Ba2O4Ti (I4/mmm, tetragonal) (at the lattice parameters of Ba2HfO4) was studied in optB88-vdW, where its B_0 equals 68 GPa.
Within DFT (PBEsol), BaO6SrTi2 (Fm-3m, cubic) is found to have an a-axis lattice constant of 7.871 Å, a mass per unit volume of 5.675 g/cm³ and an average nearest-neighbor distance of 2.131 Å.
L12 Pt3In (Pm-3m) was studied in DFT (PBEsol), where its DOS within ~0.2 eV of E_F equals 0.775 states/eV per atom and its Fermi-surface average of v_F equals 3.858 10⁵ m/s.
Ga5InTe6 (Cm, monoclinic) was studied in HSE06@PBE, where its calculated minimum vertical band gap equals 1.147 eV.
WNb3Se7Te (P3m1) (-0.75% biaxial strain in the (0001) plane) was studied in r2SCAN+D3(BJ), where its volume per atom equals 22.1 A^3/atom.
Hf2WTiO8 (Cmm2) was studied in DFT (LDA), where its DOS within ~0.4 eV of E_F equals 0.475 states/eV per atom, its spin polarization near E_F equals 23.36 % and its largest on-site spin moment equals 0.362 μ_B.
Within EAM (force field), FeNi6Pt (P4/mmm, tetragonal) ((110) biaxial strain, ε = +1%) is found to have an energy relative to the unstrained structure of 2.186 meV/atom and a ⟨σ_∥⟩ (tension positive) of 3.093 GPa.
cubic CsGeI3 was studied in MACE-MPA-0 (machine-learned potential), where its volume per atom equals 43.7 A^3/atom. Experiment gives CsGeI3 (R3m) a volume of 42.79 Å³/atom (293 K, diffraction).
Within PET-MAD-S 1.6 (machine-learned potential), C12LiMg (P6/mmm, hexagonal) is found to have a B_0 of 141 GPa.
Within DFT (PBEsol), Nb5CN4 (P-6m2) (at 6 GPa) is found to have a DOS within ~0.2 eV of E_F of 0.289 states/eV per atom.
AuPdSn8 (C222, orthorhombic) (ε_[010] = +1.5%, uniaxial) was studied in MACE-MPA-0 (machine-learned potential), where its energy relative to the unstrained structure equals 0.732 meV/atom and its σ (uniaxial, tension positive) equals 0.615 GPa.
LiNbO6RbTa (R3, rhombohedral) (at the lattice parameters of KLiTaNbO6) was studied in DFT (PBEsol), where its calculated minimum vertical band gap equals 2.684 eV.
Al2S2Te (I41md, tetragonal) (at the lattice parameters of Ga2S2Te) was studied in DFT (LDA), where its directional harmonic mean hole mass ⟨1/m_h*⟩⁻¹ equals 1.573 m₀.
S3SeSn2 (P3m1, trigonal) ((0001) biaxial strain, ε = -1.2%) was studied in PBE+D3(BJ), where its directional harmonic mean hole mass ⟨1/m_h*⟩⁻¹ equals 0.499 m₀, its energy relative to the unstrained structure equals 3.144 meV/atom and its ⟨σ_∥⟩ (tension positive) equals -1.782 GPa.
Within MACE-MPA-0 (machine-learned potential), GeNi2SiZr2 (Pmn21, orthorhombic) is found to have a volume per atom of 15.5 A^3/atom.
Within PBE+U, Ag4FeO16V7 (Pm, monoclinic) is found to have a largest on-site spin moment of 4.270 μ_B.